{"formula": "Ta2Al2Pb3BaO12", "sg": "I4mm", "xc": "DFT-PBEsol", "remark": "without LO-TO splitting", "highest Γ-point phonon frequency [cm-1]": 920}
{"formula": "theta-Al2O3", "case": "uniaxial [001] strain of +2%, laterally clamped", "xc": "DFT-PBEsol", "remark": "without LO-TO splitting", "highest Γ-point phonon frequency [cm-1]": 789, "observed": "unstrained Al2O3 (corundum, R-3c): highest zone-centre phonon = 751 cm⁻¹ (ceramic, Raman backscattering)"}